First-principles data

rhombohedral SnZnSe$_{2}$ in R3m, under 1 GPa pressure / vdW-DF2 / calculated bandgap energy 0.64 eV
ScNbO4 in Cmc21, +0.8% biaxial strain in the (001) plane / HSEsol / calculated bandgap energy 4.44 eV; vs measured: unstrained ScNbO4 (monoclinic wolframite-type, P2/c): band gap = 4.8 eV (powder, UV-vis diffuse reflectance)
monoclinic HgZn$_{3}$TeS$_{3}$ in Cm / hybrid DFT (HSE06) / calculated bandgap energy 1.20 eV
monoclinic GaAl$_{2}$N$_{2}$P in P2$_{1}$ / DD-r2SCANH / calculated bandgap energy 4.01 eV